Calculated properties

Q: What does DFT (r2SCAN) give for La2Ir3Al9 intermetallic in Cmcm, orthorhombic?
A: The formation energy is -0.89 eV per atom.

Q: What does DFT (r2SCAN) give for potassium iridium platinum germanide (K2Ir2PtGe3) in Cmcm, orthorhombic?
A: The formation energy is -0.40 eV per atom.

Q: What does DFT (r2SCAN) give for magnesium titanium oxide (MgTiO2) in P-6m2, hexagonal?
A: The bulk modulus is 204 GPa.

Task: estimate the HSE06, as a correction to r2SCAN+rVV10 result for a Na2InGaGe4N8(010) slab in Pc, monoclinic.
Answer: ionisation energy by HSE06 5.72 eV and electron affinity by HSE06 2.77 eV

Task: estimate the DFT (r2SCAN) result for cubic BaF2 in Fm-3m, cubic.
Answer: shear modulus 26 GPa and Young's modulus 68 GPa
As measured, it has a shear modulus of 25.5 GPa (fluorite, 298 K, Hill average, pulse superposition) and a Young's modulus of 65 GPa (cubic, polycrystal, 293 K).

Task: estimate the hybrid DFT (HSE06) result for litharge (PbO).
Answer: calculated least direct gap 3.24 eV and calculated band gap with spin-orbit coupling 1.81 eV
In the lab, it shows a smallest direct gap of 2.84 eV (300 K, optical absorption) and a band gap of 1.9 eV (litharge (α, tetragonal)).

Task: estimate the DFT (r2SCAN) result for Sc4TaC4Br in R-3m.
Answer: share of the equilibrium shape on its main form of face 59 %, elongation of the equilibrium shape 1, sphericity of the equilibrium shape 0.66 and formation energy of a 5 nm particle -0.821 eV per atom

Task: estimate the DFT (r2SCAN) result for SrMgB2O5 in Pbca, orthorhombic.
Answer: magnetic moment 0.00 μB per atom

Task: estimate the DFT (r2SCAN) result for Eu6Cu22Cd in Fm-3m.
Answer: largest atomic moment 6.79 μB, magnetisation 1.09 T, size of the spin polarisation at Fermi level 4 % and lead of parallel spins over the best other order 15 meV per magnetic atom

Task: estimate the DFT (r2SCAN) result for rhodium palladium silicide (RhPd3Si2) in P-62m, hexagonal.
Answer: magnetic moment 0.00 μB per atom

Q: What does r2SCAN+D4 give for AgSbSeS in Pnma, orthorhombic?
A: The shear modulus is 10 GPa and the Young's modulus is 28 GPa.

Q: What does DFT (r2SCAN) give for a (100)-oriented surface of titanium molybdenum carbide (TiMo3C3) in Pmma, orthorhombic (remark: on (100), nearest to C and Ti)?
A: The barrier to splitting adsorbed H2O in r2SCAN is 0.68 eV, the transition-state energy for splitting H2O in r2SCAN is 0 eV and the energy of H2O's fragments side by side in r2SCAN is -0.52 eV.